Calculated properties

Zn₇SSe₆ in Imm2 | PBE+D3(BJ) | theoretical smallest direct gap 1.466 eV
ordered ZnS₀.₅Se₀.₅ in Cm, [001], [010] shear strain component = +3.6% | HSE06@PBE | theoretical smallest direct gap 2.722 eV
LaBiIn₂O₆ in P-3m1, -1.6% biaxial strain parallel to (0001) | PBEsol0 | theoretical smallest direct gap 4.264 eV
K2NaGaP2 in Ibam | revPBE | theoretical smallest direct gap 1.491 eV
YScIn₂Al₂N₆ in P3m1, [0001] axis strained uniaxially by +1% | HSE06 | theoretical smallest direct gap 3.016 eV
ScAlP₂ in P3m1 | GW (G0W0 from PBE) | theoretical smallest direct gap 2.720 eV
NaLaZr2O6 in Fm-3m | revTPSS | theoretical smallest direct gap 2.898 eV
wurtzite zinc telluride in P6₃mc | PBE0@PBE | theoretical smallest direct gap 2.975 eV; vs experiment: ZnTe (P63mc): band gap 2.3 eV (nanostructure, micro-photoluminescence of single nanowires at room temperature)
tetragonal barium titanium oxide in P4mm, [100] axis strained uniaxially by +0.5% | HSE06 | theoretical smallest direct gap 3.635 eV; vs experiment: unstrained BaTiO3 (tetragonal, P4mm): smallest direct gap 3.05 eV (single crystal, 298 K, from k^2 extrapolation, optical absorption edge)
ordered InAl₀.₅Ga₀.₅O₃ in Cm, -3% biaxial strain parallel to (100) | HSE06@PBE | theoretical smallest direct gap 3.975 eV
MgGeHf₂O₆ in R3 | LDA | theoretical smallest direct gap 2.943 eV
β-gallia in C2/m, +1.5% biaxial strain parallel to (001) | PBE0@PBE | theoretical smallest direct gap 4.505 eV; vs experiment: unstrained Ga2O3 (β, monoclinic, C2/m): smallest direct gap 4.76 eV